First-principles data

1. CrPbLi4O6 (space group #5): r²SCAN electron effective mass 26.00 mₑ
2. ZnV2Ti2 (space group #139): r²SCAN unscreened Drude plasma frequency ħω_p 3.03 eV, first (lowest) plasmon energy 17.27 eV, opaque-surface solar absorptance α_sol 43 %, VLT (10 nm film) 20 %, average interband ε₂ between 800 and 2500 nm 35
3. Au2Ca3Ge3 (space group #63): r²SCAN resistivity–mean free path product along the worst axis 39.1 ×10⁻¹⁶ Ω m²
4. Fr3LaP2O8 (space group #164): r2SCAN shifted to the HSE06 gap refractive index extrapolated to infinite wavelength 1.72, high-frequency dielectric constant ε_∞ 2.95, n(589 nm) 1.74, birefringence in the long-wavelength limit 0.026, optical birefringence at 589 nm 0.028, Abbe value 56
5. GaCrTi3Se8 (space group R3m): r²SCAN E(VB) − E(VB−1) in the spin channel of the valence-band maximum 0.00 eV
6. RbCuCl4 (space group P21/c): r2SCAN+rVV10 Rb 4p PDOS per atom integrated over occupied states 6.0, barycentre of the filled part of the Rb 4p band referenced to the valence band edge E_v -8.42 eV, Cu 3d PDOS per atom integrated over occupied states 9.2, barycentre of the filled part of the Cu 3d band referenced to the valence band edge E_v -2.85 eV, Cl 3p PDOS per atom integrated over occupied states 5.5, barycentre of the filled part of the Cl 3p band referenced to the valence band edge E_v -1.66 eV
7. TiCu2S3 (space group #9): r2SCAN + SOC valence-band spin splitting 9 meV, conduction-band spin splitting 11 meV
8. Ag5TeSe2 (space group #139): r2SCAN+rVV10 Ag 4d PDOS per atom integrated over occupied states 9.8, silver 4d band centre (filled states only, Fermi level at zero) -4.13 eV, Te 5s PDOS per atom integrated over occupied states 1.9, tellurium 5s band centre (filled states only, Fermi level at zero) -11.17 eV, Te 5p PDOS per atom integrated over occupied states 4.7, tellurium 5p band centre (filled states only, Fermi level at zero) -2.63 eV
9. CaMoO3(SeO3) (space group P-1): HSE06 calculated smallest direct gap 3.42 eV, bandgap calculated with spin–orbit coupling (SOC) 3.41 eV
10. AgLaSr2 (space group #99): r²SCAN density of states at the Fermi level 0.80 per eV per atom
11. Li3PoO4H (space group #11): r2SCAN+rVV10 electron effective mass 1.80 mₑ
12. Re2Cs2S5 (space group #167): r2SCAN+rVV10 volume per atom 28.7 Å³/atom; vs experiment: volume = 29.16 Å³/atom (diffraction)
13. GeO (space group Pbcm): r2SCAN+rVV10 band gap pressure coefficient -49.0 meV/GPa, calculated dE_g/d ln V 1.27 eV, calculated change in the smallest direct energy gap per unit volumetric strain 0.80 eV, bulk modulus (K) 25.9 GPa
14. Pu3Cl7F (space group Cm): r2SCAN+rVV10 volume per atom 29.2 Å³/atom
15. La5In2Se2 (space group Cmce): r2SCAN+rVV10 volume per atom 30.0 Å³/atom
16. AuAg3Sr (space group #107): r²SCAN mean Bader charge on strontium atoms 1.44 e, mean Bader charge on silver atoms -0.19 e, mean Bader charge on gold atoms -0.86 e
17. CdK4Br6 (space group #167): r2SCAN+rVV10 volume per atom 32.3 Å³/atom
18. Pd2PtAu (space group R3m): r²SCAN Pd 4d PDOS per atom integrated over occupied states 9.3, palladium 4d band centre (filled states only, Fermi level at zero) -2.33 eV, Pt 5d PDOS per atom integrated over occupied states 8.9, platinum 5d band centre (filled states only, Fermi level at zero) -3.04 eV, Au 5d PDOS per atom integrated over occupied states 9.7, gold 5d band centre (filled states only, Fermi level at zero) -4.15 eV
19. Sr2IrInC (space group P4/mmm): r²SCAN formation energy -0.30 eV per atom
20. MnRa2Cl6 (space group #14): r2SCAN+U+rVV10 DOS effective mass m_d* of the conduction band 3.0 mₑ, effective density of states at the conduction band edge at room temperature 1.3e+20 cm^-3, energy offset of the next same-spin conduction band 0.14 eV, effective hole mass for density of states calculations 22 mₑ, effective valence band density of states (300 K) 2.7e+21 cm^-3, E(VB) − E(VB−1) in the spin channel of the valence-band maximum 0.17 eV
21. AgCuPd3 (space group #2): r²SCAN Pd-4d N(E_F) per eV per Pd atom 1.18, Cu-3d N(E_F) per eV per Cu atom 0.30, Ag-4d N(E_F) per eV per Ag atom 0.11
22. Rh4Cr3Mo (space group #139): r²SCAN mean Bader charge on molybdenum atoms 0.70 e, mean Bader charge on chromium atoms 0.80 e, mean Bader charge on rhodium atoms -0.77 e
23. C8H7Br2NO (space group P21/c): r2SCAN+rVV10 electron effective mass 12.00 mₑ
24. Pb2Mg6Ge (space group #71): r²SCAN mean Bader charge on magnesium atoms 1.52 e, mean Bader charge on lead atoms -2.99 e, mean Bader charge on germanium atoms -3.11 e